Simulation summary

TiPdSi2 (Pmn21), +2% uniaxial strain along [100] by PBE -> lattice constant a 3.994 Å, lattice parameter b 5.784 Å, lattice parameter c 5.068 Å, density 5.969 g/cm^3, avg. NN distance rNN 2.558 Å, shortest bond length from Ti to its first coordination sphere 2.605 Å
Ga6AlP3As4 (R3m), -1% biaxial strain in the (0001) plane by SevenNet-l3i5 (machine-learned potential) -> cell volume per atom 22.1 Å3/atom
SnPtS4 (P-3m1) by PET-OMAD-S+D3(BJ) (machine-learned potential) (remark: doubtful: it relaxed to a cell whose proportions differ from the given one's by over 8%) -> polycrystalline shear modulus in the Voigt-Reuss-Hill approximation 32.36 GPa, polycrystalline Young's modulus (Hill) 82.41 GPa, elastic constant C11 171.7 GPa, elastic constant C12 62.18 GPa, elastic constant C13 42.99 GPa, elastic constant C33 45.11 GPa
HfZrMoN3 (I4mm, #107) by PBEsol -> E_form -1.44 eV/atom
Ta2Nb2AsN3 (C2, #5) by PET-OMAD-S (machine-learned potential) -> cell volume per atom 12.5 Å3/atom
Al2B4N5P (Cm) by rVV10 -> mean density of states in a window of roughly ±0.4 eV centred on EF 0.093 states/eV per atom
SnGe4SiN8 (Pm, #6), uniaxial strain ε = -0.8% along [100] by PBE+D3(BJ) -> me* 0.27 m₀
Re3Mn3In2C2 (P4mm, #99) by WC (remark: not the ground state) -> net magnetic moment μ 0.64 μ_B/atom
macedonite (PbTiO3) by PET-OMAD-S (machine-learned potential) -> cell volume per atom 12.6 Å3/atom [lab value: volume 12.62 Å³/atom (298 K, diffraction)]
MgGa2N2F2 (F-43m) by HSE06@PBE -> calculated electronic band gap 1.37 eV
Li2Au3F6 (C2/m) by SevenNet-l3i5 (machine-learned potential) -> E_form -1.42 eV/atom
berlinite (AlPO4) (P3121), -0.8% biaxial strain in the (11-20) plane by PBE -> strain energy 0.520 meV/atom, mean biaxial stress (tension positive) -0.649 GPa
Ti3VO8 (Cm, #8) by MACE-MPA-0+D3(BJ) (machine-learned potential) (remark: without LO-TO splitting) -> top zone-centre optical mode 810 cm-1
delafossite PdCoO2 (R-3m, #166), uniaxial strain ε = +2.4% along [11-20] by PW91 (remark: doubtful) -> mean density of states in a window of roughly ±0.2 eV centred on EF 0.191 states/eV per atom
Zr2InN2 (I4/mmm, #139), pressure: 2 GPa by LDA (remark: without LO-TO splitting) -> top zone-centre optical mode 601 cm-1
TiW2MoSi8 (Cmmm, #65) by PBEsol -> cell volume per atom 13.5 Å3/atom
YNi5 (P6/mmm, #191) by AM05 -> E_form -0.31 eV/atom [lab value: formation enthalpy -204 kJ/mol (298 K, aluminium solution calorimetry)]
BaSnS2 (P21/c, #14), (010) in-plane biaxial strain of +2% by PET-OMat-S (machine-learned potential) -> strain energy 5.348 meV/atom, mean biaxial stress (tension positive) 1.295 GPa
HfSnSi2O8 (P2, #3) by mBJ (remark: doubtful) -> hole effective mass (harmonic mean over directions) 2.563 m₀
Pb2Cd2S3Se (P3m1, #156) by rev-vdW-DF2 (remark: doubtful: it includes the strain energy of another functional's geometry) -> E_form -0.53 eV/atom
W2S3Se (Cm, #8) by PBE+D3(BJ) -> shortest bond length from W to its first coordination sphere 2.403 Å, distance from tungsten to the furthest atom in its first coordination sphere 2.532 Å
GeSb2SeTe3, sheet by HSE06 (remark: doubtful: the k-points may have missed a band edge, or a crossing of bands) -> ionisation energy 5.13 eV
SnSi3O8 (C2), +1.5% uniaxial strain along [010] by rigid-ion Morse (force field) -> strain energy 0.245 meV/atom, tension-positive uniaxial stress 0.385 GPa
antiperovskite Fe3NiN by BLYP -> calculated electronic band gap 0.00 eV
hexagonal Rb3Sb (P63/mmc) by PET-MAD-S 1.6 (machine-learned potential) -> cell volume per atom 49.7 Å3/atom
Al3As2Sb (I-4m2, #119), (001) in-plane biaxial strain of -2% by B3LYP -> calculated electronic band gap 2.36 eV
In3GaSe3S (P3m1, #156), (0001) in-plane biaxial strain of +1.6% by PBE+D3(BJ) -> perpendicular strain ε⊥ along the (0001) normal -1.089 %
Mg4Zn3O7 (C2/m, #12), ordered C2/m structure with 52% unlike-atom pairs by PBEsol -> me* 0.27 m₀
SnSeTe, atomically thin sheet, using the MoSeTe cell parameters by LDA -> mean density of states in a window of roughly ±0.2 eV centred on EF 0.513 states/eV per atom
alpha-cristobalite GeO2 (P41212) by PBE -> K0 17 GPa [lab value: GeO2 (P42/mnm): bulk modulus 259 GPa (single crystal, ultrasonics)]
Sn4C3Ge (Amm2) by SCAN -> E_form 0.84 eV/atom
Pt10HgPbSi2 (Pmmm), -0.5% biaxial strain in the (100) plane by PBEsol -> cell volume per atom 15.9 Å3/atom